First-principles data

1. Cu₂GaAlOSe₃ (space group #1), cell parameters taken from Cu₂InAlOSe₃: SevenNet-0 (machine-learned potential) lowest zone-center optical phonon frequency (negative if imaginary) 29.78 cm^-1
2. BaSrPdGa (space group #160), under 2 GPa: PBEsol mean density of states in a window of roughly ±0.2 eV centred on E_F 0.976 states/eV per atom, mean Fermi velocity ⟨v_F⟩ 3.151 10⁵ m/s
3. aluminium sulphide (Al₂S₃) (space group #109): r2SCAN calculated density 2.074 g/cm³, a-axis lattice constant 6.741 angstrom [experiment: Al2S3 (hexagonal, P63mc): density = 2.37 g/cm³]
4. Rb2NaLiZn2O4 (space group Cm): r2SCAN a-axis lattice constant 12.06 angstrom, unit-cell parameter b 3.438 angstrom, lattice constant c 8.643 angstrom, calculated density 4.353 g/cm³, mean NN distance 2.157 angstrom, interaxial angle β in the conventional cell 122.6 °
5. InAl₂P₂As (space group #156): r2SCAN a-axis lattice constant 4.007 angstrom, lattice constant c 9.887 angstrom, calculated density 3.691 g/cm³, mean NN distance 2.431 angstrom, distance from arsenic to the closest atom in its first coordination shell 2.436 angstrom, longest As bond length in the first coordination shell 2.551 angstrom
6. LuCuS₂ (space group #113): MS1 atomic volume 19.4 Å³ per atom [experiment: LuCuS2 (Pnma): volume = 20.06 Å³/atom (diffraction)]
7. AuNi (space group #221): OFR2 mean density of states in a window of roughly ±0.2 eV centred on E_F 1.263 states/eV per atom, mean Fermi velocity ⟨v_F⟩ 2.741 10⁵ m/s
8. CdInSbSe (space group #160): revM11 theoretical smallest direct gap 4.364 eV
9. RhPtAs (space group #216): r2SCAN mean density of states in a window of roughly ±0.2 eV centred on E_F 0.724 states/eV per atom, mean Fermi velocity ⟨v_F⟩ 3.274 10⁵ m/s, unscreened plasma energy averaged over polarisation directions 4.373 eV, mean ρ_0 × λ over crystal directions 13.52 10⁻¹⁶ Ω m²
10. HfPdSi (space group #12): SCAN (remark: doubtful: it includes the strain energy of another functional's geometry) ΔE (vs. Pnma phase) 94.00 meV/atom
11. LaNiZnGa₂ (space group #119): HSEsol lowest zone-center optical phonon frequency (negative if imaginary) 26.52 cm^-1
12. TiAgB (space group #63), +1.2% isotropic strain within the (100) plane: PBEsol lowest zone-center optical phonon frequency (negative if imaginary) 146.2 cm^-1
13. MgCd2HgSe4 (space group P3m1), on the lattice of MgCd2HgS4: r2SCAN theoretical smallest direct gap 0.974 eV
14. Ta₂NiAl₃ (space group #194), under 20 GPa: r2SCAN room-temperature resistivity 12.2 μΩ-cm
15. ordered MoTe₀.₂₅S₀.₂₅Se₁.₅ (space group #8): r2SCAN+rVV10 heat of formation -0.73 eV atom⁻¹
16. ordered Hf₀.₅Zr₀.₅PtGa₂ (space group #38), under 16 GPa: PBEsol atomic volume 15.1 Å³ per atom
17. Ga₂Al₄P₃As₃ (space group #156): PBEsol K_0 78 GPa
18. ordered Ba₀.₅Ca₀.₅AgZn (space group #164): r2SCAN atomic volume 25.5 Å³ per atom
19. CuGaSe2 (space group P-4m2): LDA heat of formation -0.45 eV atom⁻¹ [experiment: CuGaSe2 (I-42d): formation enthalpy = -316.6 kJ/mol]
20. Sr2N2Cl (space group C2/c): r2SCAN+D3(BJ)-ATM atomic volume 19.6 Å³ per atom
21. Sc₂ZrN₂ (space group #71): r2SCAN a-axis lattice constant 3.222 angstrom, unit-cell parameter b 4.478 angstrom, lattice constant c 9.833 angstrom, calculated density 4.896 g/cm³, mean NN distance 2.216 angstrom, average nearest-neighbor distance around Zr (CN = 4) 2.289 angstrom
22. KRhTe₂ (space group #164): r2SCAN directionally averaged hole effective mass (harmonic mean) 0.651 mₑ
23. Ca₃La₃Rh₃PdPt₂ (space group #5): r2SCAN mean density of states in a window of roughly ±0.4 eV centred on E_F 0.335 states/eV per atom, maximum phonon frequency at Γ (simulation cell) 193.4 cm^-1, ΔE_mix vs. Amm2 CaLaRhPt and Amm2 CaLaRhPd -1.345 meV/atom
24. SrMgZnGa₂ (space group #119), +0.75% isotropic strain within the (110) plane: PET-MAD-S 1.6 (machine-learned potential) (remark: without LO-TO splitting) highest-frequency Γ mode without LO–TO splitting 242 cm^-1